Calculated properties

Formula	Symmetry	System	expt.	Functional	Remark	Result
PtTaS$_4$	P2/m, No. 10	-	-	r²SCAN+D3(BJ)	-	atomic volume 19.9 Å^3/atom
Nb$_2$Hf$_2$CN$_3$	I4/mmm, No. 139	under an applied pressure of 10 GPa	-	DFT (LDA)	-	atomic volume 10.6 Å^3/atom
BST50	Cm, No. 8	-	-	DFT-PBE	-	ΔE$_f$ -3.13 eV atom⁻¹
Sn	Pm-3m	-	-	DFT (LDA)	-	elastic stiffness coefficient c$_{44}$ 6.74 GPa
wurtzite indium nitride	P6$_3$mc, No. 186	(0001) plane strained biaxially by +0.5%	unstrained InN (P63mc): volume 15.39 Å³/atom (diffraction)	GFN1-xTB (tight binding)	-	atomic volume 17.5 Å^3/atom
antiperovskite Na$_3$OI	-	-	-	PBE+D3	-	hole eff. mass (directional harmonic avg.) 1.258 m_e
Mo$_2$S$_2$SeTe	P3m1, No. 156	(0001) plane strained biaxially by +1.2%	-	hybrid DFT (HSE06)	-	theoretical direct gap E$_g$,dir 0.517 eV
Pb$_2$Si$_3$Ge$_5$	I$\bar{4}$m2, No. 119	-	-	DFT (r2SCAN)	-	atomic volume 25.0 Å^3/atom
SrBaO$_2$	R$\bar{3}$m, No. 166	(0001) plane strained biaxially by -3%	-	DFT-PBE	-	strain energy 17.63 meV per atom; average of the two in-plane principal stresses (tension taken as positive) -4.806 GPa
m-hafnia	-	-	-	DFT-PBEsol	-	average electron effective mass 1.26 m_e
WCu	P4/mmm	-2% biaxial strain in the (001) plane	-	DFT-PBEsol	doubtful	strain energy 10.12 meV per atom
SnGeSiN$_4$	Cm, No. 8	(001) plane strained biaxially by +1%	-	DFT-PBEsol	-	average electron effective mass 0.24 m_e
21R-silicon carbide	R3m, No. 160	+1.6% biaxial strain parallel to (10$\bar{1}$0), zero out-of-plane strain	unstrained SiC (α, P63mc): electron mass 0.62 m_e (weighted average over directions)	DFT-PBEsol	-	average electron effective mass 0.45 m_e
Bi2SSeTe	-	nanosheet	-	DFT (r2SCAN)	without LO-TO splitting	highest optical phonon frequency at Γ 229 cm^-1
ScInN2	P4/mmm	+0.5% uniaxial strain along [001]	-	PET-MAD-S 1.6 (machine-learned potential)	-	strain energy 0.239 meV per atom; uniaxial tensile stress (negative in compression) 1.258 GPa
Al$_3$AsSb$_2$	Imm2, No. 44	-	-	PET-MAD-S 1.6+D3(BJ) (machine-learned potential)	without LO-TO splitting	highest optical phonon frequency at Γ 344 cm^-1
AlScN$_2$	R$\bar{3}$m, No. 166	-	-	DFT (LDA)	-	theoretical direct gap E$_g$,dir 2.423 eV
dimagnesium carbide	Fm$\bar{3}$m, No. 225	-3.6% axial strain along [001] at fixed cross-section	-	DFT-PBEsol	-	softest optical mode frequency at q = 0 (negative if unstable) 372.1 cm^-1; average high-frequency dielectric constant 8.524; isotropically averaged refractive index n(λ → ∞) 2.920
cadmium tin arsenide	R$\bar{3}$m, No. 166	-	CdSnAs2 (I-42d): transverse speed of sound 2.06 km/s, Debye temperature 234 K (from lattice thermal conductivity and specific heat near 4 K)	DFT (LDA)	-	polycrystalline longitudinal elastic wave velocity v$_l$ 4.050 km s⁻¹; speed of sound (shear waves, polycrystal) 2.092 km s⁻¹; Θ$_D$ (elastic) 249.5 K
V$_5$CN$_4$	I4/m, No. 87	-	-	DFT-PBE	-	calculated density 6.102 g cm⁻³; ⟨d$_{NN}$⟩ 2.020 Å; unit-cell edge length a 6.533 Å; c 4.116 Å; ⟨d$_{NN}$⟩ (V site, 6-fold coordination) 2.065 Å
Ga$_2$Th	P6/mmm, No. 191	(0001) plane strained biaxially by -1.5%	-	DFT (r2SCAN)	without LO-TO splitting	highest optical phonon frequency at Γ 283 cm^-1
PdCo	R$\bar{3}$m, No. 166	(10$\bar{1}$0) plane strained biaxially by +0.75%	unstrained PdCo (alloy, Fm-3m): saturation moment per atom 1.165 μB (magnetic induction)	DFT-PBE	-	net magnetic moment μ 1.10 μB per atom
Ga2NAs	P3m1	+1.2% biaxial strain in the (0001) plane	-	PET-MAD-S 1.6 (machine-learned potential)	-	atomic volume 17.0 Å^3/atom
NiAs-type MnSe	P63/mmc	+3% biaxial strain in the (0001) plane, other dimensions held	-	DFT-PBE	-	largest on-site spin moment 4.023 Bohr magnetons; strain energy 12.75 meV per atom; average of the two in-plane principal stresses (tension taken as positive) 3.845 GPa